Calculated properties

CaMgAlSiP [P3m1]
functional: DFT (r2SCAN)
magnetic moment: 0.00 μB per atom

Se2S [C2, monoclinic], temperature: 900, bands: hse06, carriers: electrons, doping: 19
functional: AMSET without the carriers' screening of phonons (r²SCAN's bands fitted to HSE06's, with spin-orbit coupling)
Seebeck coefficient with 10¹⁹ electrons per cm³ at 900 K by AMSET: -526 μV/K
peak power factor with electrons at 900 K by AMSET: 14.1 μW/(cm K²)
peak power factor with electrons at 900 K by AMSET along the best axis: 29.9 μW/(cm K²)
ratio of the best axis's peak power factor with electrons at 900 K by AMSET to the worst axis's at that doping: 5.2
peak figure of merit with electrons at 900 K for an assumed lattice: 0.68

K3BaBi4O12 [Im-3m, cubic]
functional: r²SCAN+rVV10
bulk modulus: 124 GPa

TbB3O6 [Pca21]
functional: r²SCAN, at 300 K with vibrations
volume at 300 K with vibrations by r2SCAN: 8.56 Å³ per atom
lab value: TbB3O6 (C2/c): volume 9.72 Å³/atom (293 K, diffraction)

BaAg3AlSi [P-6m2, hexagonal]
functional: DFT-PBEsol
magnetic moment: 0.00 μB per atom

L12 ScAl3, (2 2 1) face
functional: DFT (r2SCAN)
surface energy: 1.50 J/m²

BiGaTe2 [R-3m, rhombohedral]
functional: HSE06+D3
formation energy: -0.23 eV per atom

Sc2Zr3Te6 [P-31m, trigonal]
functional: DFT (LDA)
repulsion by spin fluctuations μₛ: 0.22

W2Ir3B5 [Amm2]
functional: r²SCAN+rVV10
shear modulus: 161 GPa
Young's modulus: 415 GPa

Ta5VRe4 [P4/mmm, tetragonal], (1 1 2) face
functional: DFT-PBEsol
work function: 4.14 eV

K3Cu3P2 [R-3m, rhombohedral]
functional: r²SCAN+rVV10
calculated band gap: 1.39 eV

Hf4NbN5 [I4/m, tetragonal]
functional: DFT (r2SCAN)
formation energy: -1.75 eV per atom

ordered CuIn1.5Al0.5 [P4/mmm, tetragonal]
functional: DFT (r2SCAN)
calculated band gap: 0.00 eV

AgInS2 [R-3m, rhombohedral]
functional: hybrid DFT (HSE06)
calculated band gap: 0.91 eV
lab value: AgInS2 (chalcopyrite, I-42d): band gap 1.9 eV (298 K, low-temperature form)

ErBiV2W2O12 [P21, monoclinic]
functional: r²SCAN+U
bulk modulus: 164 GPa

V7SbO20 [P1, triclinic]
functional: r²SCAN, of the electrons alone, at long wavelengths
birefringence: 0.277
refractive index: 2.359

BeI2 [Ibam, orthorhombic], (0 1 0) face
functional: r²SCAN+rVV10
surface energy: 0.10 J/m²

AgP2 [P21/c, monoclinic]
functional: r²SCAN+rVV10
bulk modulus: 77 GPa

Cs3LuHf2Ge3TeO16 [Cm, monoclinic]
functional: r²SCANh
electronic permittivity: 2.48
lowest optical vibration at Γ: 35 cm⁻¹
highest vibration at Γ, with the longitudinal shift: 878 cm⁻¹

MgBeO2 [I-42d, tetragonal]
functional: r²SCAN, at 300 K with vibrations
volume at 300 K with vibrations by r2SCAN: 9.15 Å³ per atom

wurtzite ZnS, wavelength: 355, thickness: 2000, diameter: 50, bias: 3, gap: HSE06, bands: semilocal, hole mobility: 280
functional: a device simulation on DFT inputs
remark: with an input set by hand
mobility of holes in the photodiode: 280.0 cm²/(V s)

LaInSb2 [Pnma, orthorhombic]
functional: DFT (r2SCAN)
formation energy: -0.83 eV per atom

LiMg2Bi2 [P-3m1, trigonal]
functional: r²SCAN+rVV10, from the Fermi surface
mean plasma frequency: 3.83 eV

Mg2HfZr3N6 [C2/m, monoclinic]
functional: DFT-PBEsol
volume: 11.3 Å³ per atom

Mo8BS16Br3 [P-3, trigonal]
functional: hybrid DFT (HSE06)
calculated least direct gap: 2.11 eV

Cu3Ga [P63/mmc, hexagonal]
functional: fully quasi-harmonic phonons in HSE06 (with r²SCAN's k-mesh correction)
mean linear thermal expansion at 300 K in the full quasi-harmonic approximation by HSE06: 22.6 10⁻⁶/K

monoclinic Ca2Nb2O7
functional: DFT (r2SCAN)
shear modulus: 68 GPa
Young's modulus: 172 GPa

Zn2PI [I-42d, tetragonal]
functional: DD-r²SCANH with spin-orbit coupling
calculated band gap: 3.16 eV

GaRh3O6 [Pc, monoclinic]
functional: DFT (r2SCAN)
density: 7.59 g/cm³
cohesive energy: 4.79 eV/atom

Cu2Ge [Pnma, orthorhombic]
functional: DFT (r2SCAN)
volume: 13.2 Å³ per atom

BiScTe3 [R3m, rhombohedral]
functional: DFT (r2SCAN)
electron-phonon coupling λ with 0.05 electrons per atom in r2SCAN: 0.23
logarithmic mean energy of the phonons that couple with 0.05 electrons per atom in r2SCAN: 9.6 meV
superconducting temperature by anisotropic theory with 0.05 electrons per atom in r2SCAN: 0.0 K
superconducting temperature with 0.05 electrons per atom in r2SCAN: 0.0 K

LuTa7O19 [P-6c2, hexagonal]
functional: Boltzmann equation in r²SCAN
mean width of the phonons, as a share of their frequency, in r2SCAN at 300 K: 5.5 %